{"compound": "ordered Hf0.75Zr0.25GeSb", "space_group": "I4mm, No. 107", "system": "external pressure of 2 GPa", "method": "r2SCAN", "softest optical mode frequency at q = 0 (negative if unstable) [cm^-1]": 90.42}
{"compound": "magnesium scandium selenide (MgSc2Se4)", "space_group": "R-3m, No. 166", "method": "rVV10", "E_f [eV/atom]": -1.35}
{"compound": "orthorhombic silicon disulfide", "method": "HLE17", "computed lowest direct band-gap energy E_dir [eV]": 3.870}
{"compound": "ZnInMgSr", "space_group": "R3m, No. 160", "system": "in the SrMgAgZn lattice", "method": "HSE06", "density of states N(E) averaged over approximately E_F ± 0.2 eV [states/eV per atom]": 0.513, "avg. Fermi velocity v_F [10⁵ m/s]": 5.667}
{"compound": "NiMo", "space_group": "Pmma, No. 51", "method": "HSEsol", "remark": "without LO-TO splitting", "ω_max(Γ) [cm^-1]": 261}
{"compound": "BiIn6SbTe4", "space_group": "C2/m, No. 12", "method": "OFR2", "E_f [eV/atom]": -0.26}
{"compound": "AlGaInSb3", "space_group": "Cc, No. 9", "method": "PBEsol", "mean atomic volume [Å³ per atom]": 30.6}
{"compound": "Cu6IrRh", "space_group": "P4/mmm, No. 123", "method": "WC", "remark": "doubtful", "density of states N(E) averaged over approximately E_F ± 0.2 eV [states/eV per atom]": 0.785}
{"compound": "Sn3NiBa", "space_group": "I4mm, No. 107", "system": "(001)-plane biaxial strain: -1%", "method": "HSE06", "density of states N(E) averaged over approximately E_F ± 0.2 eV [states/eV per atom]": 0.298, "strain energy [meV/atom]": 1.886, "mean in-plane normal stress in the tension-positive convention [GPa]": -1.282}
{"compound": "Ru2TaGe", "space_group": "Fm-3m, No. 225", "method": "HSE06", "computed bandgap energy [eV]": 0.00}
{"compound": "AcLi2NaP2", "space_group": "P-3m1, No. 164", "system": "(0001)-plane biaxial strain: -4.5%", "method": "r2SCAN+D3(BJ)", "remark": "doubtful", "mean high-frequency relative permittivity": 9.025, "directionally averaged long-wavelength refractive index": 3.004}
{"compound": "NiCo2FeB2", "space_group": "Fmm2, No. 42", "method": "rMS-RPBEl", "magnetic moment per atom [μ_B/atom]": 0.90}
{"compound": "vanadium disulfide (VS2)", "space_group": "R-3m, No. 166", "system": "(0001)-plane biaxial strain: +1.6%", "method": "LDA", "magnetic moment per atom [μ_B/atom]": 0.00}
{"compound": "CuRh2Hf", "space_group": "Fm-3m, No. 225", "method": "HISS+SOC", "mean atomic volume [Å³ per atom]": 14.8}
{"compound": "cadmium telluride (CdTe)", "space_group": "Cmc21, No. 36", "method": "PBEsol", "B_0 [GPa]": 41, "measured": "CdTe (phase not stated): bulk modulus = 44.5 GPa (4 K, adiabatic)"}
{"compound": "SrLiN", "space_group": "P42/mmc, No. 131", "method": "r2SCAN", "lattice thermal conductivity at 300 K, averaged over x, y and z [W/m-K]": 12.27, "lattice contribution to the thermal conductivity normal to the c axis at 300 K [W/m-K]": 14.43, "κ_L along the c axis at 300 K [W/m-K]": 7.954, "directionally averaged lattice thermal conductivity at 300 K without isotope scattering [W/m-K]": 12.48}
{"compound": "GaCuGe", "space_group": "F-43m, No. 216", "method": "r2SCAN", "mean atomic volume [Å³ per atom]": 16.3}
{"compound": "NiB", "space_group": "I41/amd", "method": "PBEsol", "density of states N(E) averaged over approximately E_F ± 0.2 eV [states/eV per atom]": 0.576}
{"compound": "K2MgZnAu2Se4", "space_group": "C222", "method": "r2SCAN+D3(BJ)", "computed bandgap energy [eV]": 2.06}
{"compound": "WNbSiC3", "space_group": "P3m1, No. 156", "system": "(10-10)-plane biaxial strain: -0.8%", "method": "PBEsol+DMFT", "computed bandgap energy [eV]": 0.00}
{"compound": "gamma-H2CdO2", "system": "(001)-plane biaxial strain: +1%", "method": "r2SCAN", "maximum distance from Cd to its first-shell neighbors [angstrom]": 2.436, "strain component in the direction normal to (001) [%]": -1.252}
{"compound": "Fe2RuOsSr2Si4", "space_group": "C222, No. 21", "method": "HSE06", "remark": "not the ground state", "magnetic moment per atom [μ_B/atom]": 0.51}
{"compound": "ZrGeS2Se2", "space_group": "P-3m1", "method": "r2SCAN+rVV10", "E_f [eV/atom]": -1.02}
{"compound": "Zn3Cd3S2Se4", "space_group": "P3m1, No. 156", "system": "ε = +1.6% along [1-100], all other strain components zero", "method": "PET-OMat-S (machine-learned potential)", "strain energy [meV/atom]": 1.543, "uniaxial stress (+ tensile, − compressive) [GPa]": 1.189}
{"compound": "ScFe2VN", "space_group": "P4/mmm, No. 123", "method": "PET-OMat-S (machine-learned potential)", "B_0 [GPa]": 109}
{"compound": "InHfSe2", "space_group": "R-3m, No. 166", "method": "SevenNet-l3i5 (machine-learned potential)", "C11 [GPa]": 59.26, "C12 [GPa]": 22.37, "C13 [GPa]": 7.31, "C33 [GPa]": 88.25, "C44 [GPa]": -9.95}
{"compound": "YZrCo3Al", "space_group": "R3m", "method": "HSE06", "mean atomic volume [Å³ per atom]": 15.0}
{"compound": "Cs4Pt2S2TeSe", "space_group": "Cm", "system": "at 6 GPa", "method": "PBEsol", "remark": "doubtful", "static dielectric constant κ": 9.6}
{"compound": "magnesium orthogermanate (Mg2GeO4)", "space_group": "P-3m1, No. 164", "method": "r2SCAN-L", "mean atomic volume [Å³ per atom]": 10.9, "measured": "Mg2GeO4 (Fd-3m): volume = 10.01 Å³/atom (diffraction)"}
{"compound": "KGaGeSeS3", "space_group": "P1", "method": "LDA", "E_f [eV/atom]": -0.77}
{"compound": "ZrNbV4", "space_group": "F-43m", "method": "rVV10", "mean atomic volume [Å³ per atom]": 16.1}
{"compound": "AlNiCo2", "space_group": "P4/mmm, No. 123", "system": "-1% [110] uniaxial strain", "method": "HSE03", "magnetic moment per atom [μ_B/atom]": 0.85}